DFT results

Within DFT-HSE06, ordered Sc0.5Ga0.5N (P4mm) is found to have a calculated electronic band gap of 1.51 eV.

Cu2SnS3 (Imm2) (-1% equibiaxial strain in (001)) was studied in DFT-HSE06 (remark: doubtful), where its calculated electronic band gap equals 0.62 eV.

La2CuAuZn4Ge2 (Amm2) was studied in HISS, where its calculated electronic band gap equals 0.00 eV.

Zn3LaAl8 (P3m1) was studied in HISS, where its calculated electronic band gap equals 0.00 eV.

Ti4Ga3Hg (I4/mmm) (on the lattice of Ti4Cu3Hg) was studied in DFT-r2SCAN, where its calculated electronic band gap equals 0.00 eV.

Within DFT-PBEsol, CuSiSbS (R3m) is found to have a calculated electronic band gap of 0.15 eV.

TaP (I4_1md) (uniaxial strain ∥ [001]: -3.6%) was studied in vdW-DF2, where its calculated electronic band gap equals 0.00 eV. As measured, unstrained TaP (I41md) has a band gap of 0 eV (metallic, no gap).

Within BLYP, K3Cd2Cl7 (I4/mmm) is found to have a calculated electronic band gap of 2.48 eV.

Ba2Rh (Fm-3m) (on the lattice of Sr2Rh) was studied in DFT-r2SCAN, where its calculated electronic band gap equals 0.00 eV.

Within DFT-PBEsol, V2Ni2PtPd (Pmm2) (-1% biaxial strain in the (100) plane) is found to have a calculated electronic band gap of 0.00 eV.

Within HSEsol, Sr2MnO3 (Immm) is found to have a calculated electronic band gap of 0.00 eV.

ordered Hf0.5Zr0.5SnSe4 (I-4m2) was studied in rev-vdW-DF2, where its calculated electronic band gap equals 0.00 eV.

Mg3Hf2TiIr3Ga3 (Imm2) (+2.4% equibiaxial strain in (001)) was studied in MS2, where its calculated electronic band gap equals 0.98 eV.

pyrite-type MgO2 (-0.5% equibiaxial strain in (001)) was studied in DFT-r2SCAN, where its calculated electronic band gap equals 4.70 eV. Measurements on MgO2 (Pa-3) find an optical gap of 4.41 eV (nanostructure, UV-Vis absorption).

Within DFT-PBEsol, Cd4Zn2Se3STe2 (C2) is found to have a calculated electronic band gap of 0.49 eV.

ordered In1.5Al0.5SbTe3 (C2/m) was studied in HSEsol, where its calculated electronic band gap equals 0.00 eV.